ordered Si1.5Ge0.5Pd (space group F222) by r2SCAN -> ΔE_f 0.1 eV/atom
Cs2Ti4Cr2O13 (space group C2/m) by PBE+U -> lattice constant a 16.12 angstrom, b-axis lattice constant 3.960 angstrom, lattice parameter c 9.076 angstrom, conventional-cell β 100.3 degrees
MnTaC2 (space group Amm2) by PW91 -> net magnetic moment μ 0.2 μB per atom
CoSi3P3 (space group P21) by PBE -> lattice constant a 5.925 angstrom, b-axis lattice constant 5.724 angstrom, lattice parameter c 12.79 angstrom, conventional-cell β 90.10 degrees; vs expt.: a = 5.899, b = 5.703, c = 12.736 Å (single crystal, single-crystal X-ray diffraction, on the paper's own axes)
SiC (space group C2/m) by GFN1-xTB (tight binding) -> modulus of rigidity (Hill average) 117.8 GPa, modulus of elasticity (Hill average) 294.5 GPa, Poisson's ratio ν_H in the Hill approximation 0.250, longitudinal wave speed c_L in a polycrystal 11.07 km/s, polycrystalline shear wave velocity 6.395 km/s, Debye temperature from elastic constants 934.9 K; vs expt.: SiC (3C, F-43m): Debye temperature = 1200 K (300 K); SiC (phase not stated): Young's modulus = 410 GPa (ceramic, sintered), longitudinal speed of sound = 12.18 km/s (ceramic, SiC-B grade, density 3.23 g/cm3), transverse speed of sound = 7220 m/s (ceramic, sintered, high density plate, ultrasound); SiC (α, P63mc): shear modulus = 197 GPa, Poisson's ratio = 0.19 (ceramic)
HfZr2TiO8 (space group C222) by PBEsol -> distance from hafnium to the furthest atom in its first coordination sphere 2.075 angstrom
CoPdSi2 (space group P21), biaxial ε_∥ = -4.5%, (001) plane by PBE+rVV10L -> density of electronic states g(E) within roughly 0.2 eV on either side of the Fermi level 0.396 states/eV per atom
Cd2ZnTe3 (space group Cmc21), -1% biaxial strain in the (010) plane by bond-order (force field) -> E_strain 1.533 meV/atom, avg. in-plane stress (+ = tension) -0.775 GPa
B6PSb5 (space group P3m1) by HSE06@PBE -> calculated direct band gap 1.268 eV
ScTaO4 (space group P-4m2), cell parameters taken from YTaO4 by GW (G0W0 from PBE) -> calculated energy gap 3.8 eV
B2 AgSc by PBEsol -> elastic constant C44 51.55 GPa, Poisson's ratio ν_H in the Hill approximation 0.341, longitudinal wave speed c_L in a polycrystal 4.617 km/s, polycrystalline shear wave velocity 2.268 km/s, Debye temperature from elastic constants 282.9 K
ThPd2Si2 (space group I4/mmm), biaxial ε_∥ = +1.6%, (001) plane by r2SCAN -> lowest ω_opt(Γ) (< 0 if imaginary) 91.23 cm-1
cubic SrSnO3 by rev-vdW-DF2 -> Poisson's ratio ν_H in the Hill approximation 0.225, longitudinal wave speed c_L in a polycrystal 6.488 km/s, polycrystalline shear wave velocity 3.864 km/s, Debye temperature from elastic constants 528.4 K
InS (space group P63mc) by PBE -> mean Fermi speed 4.140 10⁵ m/s
B11 TiCu, biaxial ε_∥ = +1.5%, (110) plane by PBEsol -> (110) out-of-plane strain -1.116 %
NiAs2 (space group C2/c), under uniaxial strain of +3% in the [001] direction by PBEsol -> E_strain 12.20 meV/atom, applied uniaxial stress (σ > 0 for tension) 7.531 GPa
ordered PbGe0.25Sn0.75 (space group P2), under uniaxial strain of -2% in the [001] direction by PET-OMat-S (machine-learned potential) -> E_strain 0.951 meV/atom, applied uniaxial stress (σ > 0 for tension) -0.388 GPa
TaNbCN (space group Cm), under uniaxial strain of -1.2% in the [010] direction by PBEsol -> lattice constant a 15.70 angstrom, b-axis lattice constant 2.983 angstrom, lattice parameter c 5.442 angstrom, mass density 11.73 g cm⁻³, ⟨d_NN⟩ 2.188 angstrom, minimum distance from C to its nearest neighbors 2.173 angstrom
PdNiGe2 (space group Pmn21), under uniaxial strain of -0.5% in the [100] direction by PBE -> density of electronic states g(E) within roughly 0.2 eV on either side of the Fermi level 0.290 states/eV per atom, E_strain 0.121 meV/atom, applied uniaxial stress (σ > 0 for tension) -0.137 GPa
WVTe4, sheet, on the lattice of WMoTe4 by LDA (remark: doubtful) -> vacuum work function 5.1 eV
MoS2, isolated sheet, biaxially strained in plane by +1.5% by non-SCC DFTB+LJ (tight binding) -> calculated energy gap 0.9 eV
ZrTiSnSe6, sheet, +2.4% biaxial strain in its plane by PBEsol -> electron band mass 0.63 m₀
NaH2AlCO5 (space group Imma), under uniaxial strain of +2% in the [001] direction by PBEsol -> calculated energy gap 5.1 eV
rock-salt LuS by r2SCAN -> volume 19 A^3/atom; vs expt.: volume = 18.82 Å³/atom (diffraction)
CsKPdBr4 (space group Pmmm), +4.5% [100]/[010] shear strain by HSE06 -> calculated direct band gap 2.573 eV
ZnGeAs2 (space group P-4m2) by r2SCAN (remark: doubtful: it includes the strain energy of another functional's geometry) -> energy difference ΔE with respect to the I-42d phase 26.54 meV/atom
Ag2InSn (space group P4/mmm), biaxial ε_∥ = +3%, (001) plane by PBEsol -> volume 21 A^3/atom
Hf3CoNi2P3 (space group Amm2) by PBE -> ΔE_f -1.0 eV/atom
ordered NbAs0.25P0.75 (space group C2) by MS2 (remark: doubtful) -> density of electronic states g(E) within roughly 0.2 eV on either side of the Fermi level 0.111 states/eV per atom
GeSi7 (space group I-42m), -1% biaxial strain in the (001) plane by SevenNet-0 (machine-learned potential) -> volume 21 A^3/atom
InGaSeTe (space group R3m), biaxial ε_∥ = -3%, (0001) plane by PBE+D3(BJ) (remark: without LO-TO splitting) -> highest Γ-point phonon frequency 258 cm-1
Sn2S2SeTe (space group P3m1), +1% biaxial strain in the (0001) plane by RPBE+D3 -> density of electronic states g(E) within roughly 0.2 eV on either side of the Fermi level 0.236 states/eV per atom